At the GGA-PBEsol level, tetragonal LiSr2CuO4 (P4/mmm, #123) shows a lowest optical phonon at the zone centre (negative if imaginary) of 110.8 cm⁻¹. According to r²SCAN, tetragonal Ru3Co2 (I4/mmm, #139) (+2.4% axial strain in the [001] direction) (remark: doubtful: it relaxed to a cell whose proportions differ from the given one's by over 8%) has a theoretical band gap of 0.00 eV. At the PET-OMat-S (machine-learned potential) level, orthorhombic YCoMn (Pmma, #51) shows a shear modulus (Hill average) of 40.10 GPa, a Young's modulus (Hill average) of 107.5 GPa, a Poisson's ratio (Hill average) of 0.340, a longitudinal speed of sound in a polycrystal of 5.078 km/s, a transverse speed of sound in a polycrystal of 2.501 km/s and an elastic Debye temperature of 322.0 K. At the r²SCAN level, MgHg2Zn2Te5 (C2221) shows a volume of 32.3 Å³/atom. At the GGA-PBEsol level, cubic PtCuGaMg (F-43m, #216) shows a lowest optical phonon at the zone centre (negative if imaginary) of 95.42 cm⁻¹. At the HSE12s level, orthorhombic IrF4 (Fdd2, #43) shows a theoretical band gap of 2.27 eV. According to rev-vdW-DF2, rocksalt InN (Fm-3m, #225) has a Poisson's ratio (Hill average) of 0.246, a longitudinal speed of sound in a polycrystal of 5.971 km/s, a transverse speed of sound in a polycrystal of 3.466 km/s and an elastic Debye temperature of 485.7 K. As measured, InN (P63mc) has a Debye temperature of 660 K (298 K). According to GGA-PBEsol, orthorhombic TiV2Ga3 (Cmmm, #65) has a formation energy of -0.34 eV/atom. According to PET-OMat-S (machine-learned potential), enargite-type Cu3PSe4 (-3% (001) biaxial strain) has a volume of 20.2 Å³/atom. Experiment gives unstrained Cu3PSe4 (Pmn21) a volume of 20.39 Å³/atom (diffraction). According to HSE06+BSE, monoclinic GeFBr (P21/m, #11) has a refractive index at 589 nm with excitons of 2.648. At the HSE level, orthorhombic CdSiAs2 (Amm2, #38) (remark: doubtful: it includes the strain energy of another functional's geometry) shows a formation energy of -0.04 eV/atom. In the lab, CdSiAs2 (I-42d) shows a formation enthalpy of -74.5 kJ/mol. According to GGA-PBEsol, cubic CaF2 (Fm-3m, #225) (+3% (110) biaxial strain) has a hole mass (harmonic mean over directions) of 1.938 m_e, an energy relative to the unstrained cell of 10.21 meV/atom and a mean in-plane stress, positive in tension of 3.937 GPa. At the PET-OMAD-S (machine-learned potential) level, MgCdScN (P2/m) shows a volume of 17.6 Å³/atom. According to GGA-PBEsol, IrMn (P4/mmm) has a theoretical band gap of 0.00 eV. At the vdW-DF level, hexagonal Ti2ZnN (P63/mmc, #194) shows a volume of 13.6 Å³/atom. According to GGA-PBEsol, orthorhombic Ta5VPtSb (Pmm2, #25) (remark: without LO-TO splitting) has a highest zone-center phonon of 252 cm-1.